Simulation summary

## Ca3(PO4)2 (R-3m)
r²SCAN results
remark: without LO-TO splitting
highest optical phonon frequency at Γ: 1096 cm^-1
observed: highest zone-centre phonon = 1095 cm⁻¹ (powder, Raman)

## KCd(CO3)F (P-6)
r²SCAN results
formation energy from the elements: -1.94 eV atom⁻¹

## Al₃ZnSb₄ (P4̄3m)
r²SCAN+rVV10 results
density: 4.57 g/cm3
decomposition energy (negative if stable): 57 meV/atom
atomization energy per atom: 3.14 eV atom⁻¹
N(EF): 0.36 per eV per atom

## CuFeS2 (P-4m2)
r²SCAN+rVV10 results
largest site-resolved magnetic moment: 3.35 μ_B
magnetization: 0.00 T
energy gain of the FM state over the most stable alternative spin configuration: -421 meV per magnetic atom
observed: CuFeS2 (chalcopyrite, I-42d): ordered moment = 3.8 μB (for Fe)

## AlAg₂ (Pnma)
PBEsol, quasi-harmonic to first order results
direction-averaged linear CTE at 300 K from PBEsol: 17.9 ppm/°C
DFT-PBEsol average linear TEC in the range 300–1000 K: 18.4 ppm/°C
mode-averaged Grüneisen parameter at 300 K calculated with the PBEsol functional: 2.43
αV BT (300 K, PBEsol): 5.99 MPa/K
observed: AlAg2 (P63/mmc): linear thermal expansion coefficient = 23 10⁻⁶/K (293 K, polycrystalline average derived from measured a- and c-axis expansion, X-ray diffraction)

## ZnSrO₂ (Pnma)
HSE06 results
computed min. direct gap: 3.85 eV
observed: ZnSrO2 (Pnma): band gap = 3.95 eV (nanostructure, optical absorption edge)

## MgLuF₅ (Pmma)
r²SCAN results
magnetic moment per atom: 0.00 μB per atom

## K₂H (P3̄m1)
r²SCAN+rVV10 results
density: 1.20 g/cm3
decomposition energy (negative if stable): 79 meV/atom
atomization energy per atom: 1.52 eV atom⁻¹
N(EF): 0.27 per eV per atom